Crystal  Symmetry  Functional  Result  experiment
zirconium dibromide  Pmn21  r2SCAN+rVV10  magnetic moment 0.00 μB/atom  -
BaMg2Sb2  P-3m1  r2SCAN+rVV10  lowest zone-center optical phonon frequency 73 cm^-1; highest phonon frequency at Γ with the non-analytical term correction 265 cm^-1; mean infrared-active phonon frequency 117 cm^-1  -
Na3NbO4  Pmn21  r2SCAN  ΔH_f -2.39 eV per atom  -
AcNbO4  I41/a  r2SCAN  ΔH_f -3.42 eV per atom  -
ordered Hf0.5Zr0.5Tc2  F-43m  linear response in PBEsol  electron-phonon mass enhancement parameter λ 1.41  -
silver dicyanamide  Cmcm  optB86b-vdW  magnetic moment 0.00 μB/atom  -
PaUN2  P4/mmm  r2SCAN  ΔH_f -1.64 eV per atom  -
NaNbO2  P63/mmc  HSE06  theoretical lowest direct bandgap 2.58 eV  -
O6ScSr2V  C2/m  r2SCAN, of the electrons alone, at long wavelengths  refraction index 2.388; birefringence 0.002  -
cotunnite-type strontium hydride  Pnma  optB86b-vdW  ΔH_f -0.65 eV per atom  formation enthalpy -42.3 kcal/mol (distorted PbCl2 type)
AgCs3O  Pm-3m  HSE06  theoretical lowest direct bandgap 0.84 eV  -
AuPbSb  P63/mmc  HSE06, intrinsic part, bands filled at 300 K  intrinsic spin Hall conductivity calculated with HSE06 24 ħ/e S/cm; HSE06 intrinsic SHC for a spin current polarized along its flow direction 141 ħ/e S/cm  -
ClMoO3Rb  Cm  r2SCAN, static, by perturbation theory  powder average of the second-order non-linear coefficient d at zero frequency 9.66 pm/V; largest static nonlinear optical coefficient d for parallel polarisations 14.29 pm/V  -
ZnBr3Cl  C2/c  r2SCAN+rVV10  atomic volume 30.7 A^3/atom  -
ordered Mg0.5Hg0.5CO3  R-3  r2SCAN  ΔH_f -1.63 eV per atom  -
Sr(BF4)2  Fm-3m  r2SCAN+rVV10  ΔH_f -3.48 eV per atom  Sr(BF4)2 (phase not stated): formation enthalpy -921 kcal/mol (298 K)
Mn3CuAg  P4/nmm  r2SCAN  signed spin polarisation of the current (majority +, minority −) 0.0 %; lowest plasma frequency ω_p along any direction 2.34 eV; largest principal plasma frequency 4.53 eV; ρλ 14.5 10⁻¹⁶ Ω m²; minimum ρλ over the transport axes 11.3 10⁻¹⁶ Ω m²; product of bulk resistivity and mean free path along the least favourable axis 33.0 10⁻¹⁶ Ω m²  -
H6LaLiSr  F-43m  r2SCAN  magnetic moment 0.00 μB/atom  -
Y2Os3Be  R-3m  PBEsol  theoretical energy band gap 0.00 eV  -
Br3CdPZn2  Pm  a fit to the RPA's screening (on r2SCAN's bands)  screening wavenumber 1.19 Å⁻¹  -
MoScTc2  Fm-3m  r2SCAN  theoretical energy band gap 0.00 eV  -
CaSnO3  Pnma  r2SCAN  atomic volume 12.4 A^3/atom  volume 12.42 Å³/atom (diffraction)
AlBrCs2F4  P4/mmm  HSE06  theoretical lowest direct bandgap 5.74 eV  -
alpha-tetraphosphorus tetrasulfide  C2/c  r2SCAN+rVV10 with independent particles and HSE06's gap, at long wavelengths  long-wavelength birefringence in the independent-particle approximation 0.044; static refractive index in the independent-particle approximation 2.47  -